indium gallium aluminum nitride In2GaAl3N6 in P31m, No. 157 by DFT-PBE => atomic volume 12.5 A^3/atom
TaVSn2S6TeSe in P3m1 by rVV10 => atomic volume 23.2 A^3/atom
Si2GeC in P-4m2 by DFT-PBE => atomic volume 15.3 A^3/atom
Mn-Co-Pt-Ni compound Mn2CoPtNi12 in I4/mmm, No. 139 by DFT-PBE => atomic volume 11.5 A^3/atom
scandium tantalum sulfide ScTaS6 in Pm, No. 6 by r2SCAN+D3(BJ) => atomic volume 19.4 A^3/atom
ordered AlSb0.25As0.75 in P-43m, No. 215 by PET-OMat-S (machine-learned potential) => atomic volume 25.2 A^3/atom
BaSr3Zr4O12 in Pm by SevenNet-l3i5 (machine-learned potential) => atomic volume 14.6 A^3/atom
Mg-Ag-Au compound Mg2AgAu in P4/mmm, No. 123 by SevenNet-l3i5 (machine-learned potential) => atomic volume 18.3 A^3/atom
gallium aluminum phosphide GaAl2P3 in P3m1, No. 156 by PET-OMat-S (machine-learned potential) => atomic volume 20.9 A^3/atom
Hf6ZrMoN4 in Imm2 by DFT-PBE => atomic volume 15.1 A^3/atom
In4AlGaP4As2 in C222, No. 21 by DFT (LDA) => atomic volume 23.9 A^3/atom
yttrium scandium indium nitride Y2Sc2InN5 in C2/m, No. 12 by DFT-PBEsol => atomic volume 12.7 A^3/atom
Cu3TaSe2S2 in Cmm2 by MACE-MPA-0 (machine-learned potential) => atomic volume 22.5 A^3/atom
ordered Sn0.5Ge0.5S0.5Se0.5 in R3m, No. 160 by PET-MAD-S 1.6 (machine-learned potential) (remark: doubtful: it relaxed to a cell whose proportions differ from the given one's by over 8%) => atomic volume 25.0 A^3/atom
ordered Ca2Si0.5Ge0.5 in P4/mmm, No. 123 by SevenNet-0+D3(BJ) (machine-learned potential) => atomic volume 29.5 A^3/atom
Zr4Co2FeNiIn2 in Amm2, No. 38 by DFT-PBEsol => atomic volume 16.5 A^3/atom
Y-Cd compound YCd2 in P6/mmm, No. 191 by DFT-PBE => atomic volume 24.8 A^3/atom [expt.: YCd2 (P-3m1): volume = 24.09 Å³/atom (diffraction)]
MgAl2O4 spinel in Fd-3m by LDA+U => atomic volume 9.3 A^3/atom [expt.: volume = 9.87 Å³/atom (diffraction)]
tantalum niobium nitride TaNbN in P1, No. 1 by DFT-PBEsol => atomic volume 13.1 A^3/atom
Li2SiGeTa2O10 in C2 by DFT-PBEsol => atomic volume 12.3 A^3/atom
Cd4SeTe3 in Cm by bond-order (force field) => atomic volume 32.3 A^3/atom
SnF2 in P41212 by r2SCAN+rVV10 => atomic volume 17.4 A^3/atom [expt.: SnF2 (P212121): volume = 18.11 Å³/atom (diffraction)]
nickel copper antimonide NiCuSb2 in P-3m1, No. 164 by AM05 => atomic volume 18.1 A^3/atom [expt.: volume = 18.26 Å³/atom (diffraction)]
corundum-type Ti2O3 in R-3c, No. 167 by MACE-MPA-0 (machine-learned potential) => atomic volume 10.6 A^3/atom [expt.: volume = 10.44 Å³/atom (diffraction)]